* intermetallic Co8NiPd (space group P3m1, no. 156): GGA-PBEsol calculated density 9.726 g/cc, mean nearest-neighbour (NN) spacing 2.423 Å, a 2.502 Å, unit cell dimension c 20.05 Å, avg. NN distance at the Pd site (12 neighbors) 2.570 Å
* Tl2CaMn2Te4 (space group C2/m): r²SCAN calculated density 5.979 g/cc, mean nearest-neighbour (NN) spacing 2.932 Å, a 16.81 Å, lattice parameter b 4.419 Å, unit cell dimension c 8.479 Å, conventional-cell β 109.5 degrees
* intermetallic Cu5Zn4Al (space group P4/mmm, no. 123): r²SCAN calculated density 8.043 g/cc, mean nearest-neighbour (NN) spacing 2.533 Å, a 2.978 Å, unit cell dimension c 14.11 Å, avg. NN distance at the Al site (14 neighbors) 2.707 Å
* Cs3NbO8 (cesium niobium oxide) (space group I-42m, no. 121): HSE calculated density 4.378 g/cc, mean nearest-neighbour (NN) spacing 1.896 Å, a 7.450 Å, unit cell dimension c 8.468 Å, avg. 1NN shell distance (Cs site) 3.257 Å [expt.: a = 7.395 Å (powder X-ray diffraction)]
* CsMg2I5 (cesium magnesium iodide) (space group C2, no. 5): r²SCAN calculated density 3.702 g/cc, mean nearest-neighbour (NN) spacing 2.875 Å, a 13.40 Å, lattice parameter b 6.223 Å, unit cell dimension c 8.946 Å, conventional-cell β 101.1 degrees
* SrHOBr (space group P63mc): HSE calculated density 3.756 g/cc, mean nearest-neighbour (NN) spacing 1.848 Å, a 4.202 Å, unit cell dimension c 10.67 Å, avg. NN distance at the Br site (13 neighbors) 3.330 Å
* BaNiSi (barium nickel silicide) (space group P2_13, no. 198): r²SCAN calculated density 5.503 g/cc, mean nearest-neighbour (NN) spacing 2.495 Å, a 6.467 Å, avg. NN distance at the Ni site (3 neighbors) 2.310 Å
* BaZnGa2 (space group Cmcm): r²SCAN calculated density 5.881 g/cc, mean nearest-neighbour (NN) spacing 2.806 Å, a 4.233 Å, lattice parameter b 12.81 Å, unit cell dimension c 7.125 Å, avg. NN distance at the Zn site (6 neighbors) 2.601 Å
* Y2Pt6B (space group Fm-3m): r²SCAN calculated density 15.34 g/cc, mean nearest-neighbour (NN) spacing 2.332 Å, a 8.380 Å, avg. NN distance at the Y site (12 neighbors) 2.963 Å
* Pt4Si5 (space group I4/mmm): GGA-PBEsol calculated density 11.79 g/cc, mean nearest-neighbour (NN) spacing 2.530 Å, a 7.963 Å, unit cell dimension c 4.088 Å, avg. NN distance at the Si site (12 neighbors) 2.706 Å
* Co8BC3 (space group C2/m), spins alternating (010) planes: GGA-PBEsol calculated density 8.080 g/cc, mean nearest-neighbour (NN) spacing 1.878 Å
* Rb2TiH5 (rubidium titanium hydride) (space group P4/mmm, no. 123): r²SCAN calculated density 2.367 g/cc, mean nearest-neighbour (NN) spacing 2.151 Å, a 6.467 Å, unit cell dimension c 3.754 Å, avg. 1NN shell distance (H site) 1.873 Å
* K3AgH4 (potassium silver hydride) (space group Imm2, no. 44): r²SCAN calculated density 2.446 g/cc, mean nearest-neighbour (NN) spacing 2.081 Å, a 5.985 Å, lattice parameter b 8.432 Å, unit cell dimension c 6.166 Å, avg. 1NN shell distance (K site) 2.893 Å
* CdZrF6 (cadmium zirconium fluoride) (space group R-3, no. 148): GGA-PBEsol calculated density 3.543 g/cc
* intermetallic Ta2W3Nb2 (space group R-3m, no. 166): r²SCAN calculated density 15.41 g/cc, mean nearest-neighbour (NN) spacing 2.788 Å, a 4.569 Å, unit cell dimension c 19.66 Å, avg. NN distance at the Nb site (8 neighbors) 2.804 Å
* intermetallic PdNi2Co2In (space group P3m1, no. 156): GGA-PBEsol calculated density 9.955 g/cc, mean nearest-neighbour (NN) spacing 2.457 Å, a 4.117 Å, unit cell dimension c 5.187 Å, avg. NN distance at the Co site (14 neighbors) 2.706 Å
* SrSc2InGe (space group I4mm): r²SCAN calculated density 4.519 g/cc, mean nearest-neighbour (NN) spacing 2.943 Å, a 4.572 Å, unit cell dimension c 12.83 Å, avg. NN distance at the Sc site (8 neighbors) 3.074 Å
* intermetallic Gd2Au2In (space group P4/mbm, no. 127): GGA-PBEsol calculated density 11.76 g/cc, mean nearest-neighbour (NN) spacing 2.925 Å, a 7.857 Å, unit cell dimension c 3.766 Å, avg. NN distance at the Au site (9 neighbors) 3.000 Å
* PbPdPt2O6 (lead palladium platinum oxide) (space group Cmmm, no. 65): r²SCAN calculated density 10.59 g/cc, mean nearest-neighbour (NN) spacing 2.063 Å, a 7.367 Å, lattice parameter b 10.55 Å, unit cell dimension c 3.228 Å, avg. NN distance at the Pb site (8 neighbors) 2.540 Å
* GaB2Sb3 (space group Imm2): HSE calculated density 6.001 g/cc, mean nearest-neighbour (NN) spacing 2.331 Å, a 3.874 Å, lattice parameter b 11.71 Å, unit cell dimension c 5.571 Å, avg. 1NN shell distance (Sb site) 2.304 Å
* intermetallic MnCo2Al (space group Fm-3m, no. 225), +1.5% equibiaxial strain in (001): GGA-PBEsol calculated density 7.360 g/cc, mean nearest-neighbour (NN) spacing 2.447 Å, minimum first-shell distance around Al 2.447 Å, maximum first-shell Al–neighbour separation r_max 2.447 Å, out-of-plane strain normal to (001) -1.613 %
* intermetallic RuIr4Ni (space group Amm2, no. 38): GGA-PBEsol calculated density 19.07 g/cc, mean nearest-neighbour (NN) spacing 2.636 Å, a 4.302 Å, lattice parameter b 2.705 Å, unit cell dimension c 13.90 Å, avg. NN distance at the Ir site (12 neighbors) 2.674 Å
* Fe5Ni7 (space group Cmmm): r²SCAN calculated density 8.610 g/cc, mean nearest-neighbour (NN) spacing 2.484 Å, a 5.066 Å, lattice parameter b 15.18 Å, unit cell dimension c 3.461 Å, avg. NN distance at the Fe site (12 neighbors) 2.510 Å
* intermetallic Mn6NiAl (space group Pm-3, no. 200): r²SCAN calculated density 5.961 g/cc, mean nearest-neighbour (NN) spacing 2.484 Å, a 4.873 Å, avg. NN distance at the Mn site (14 neighbors) 2.831 Å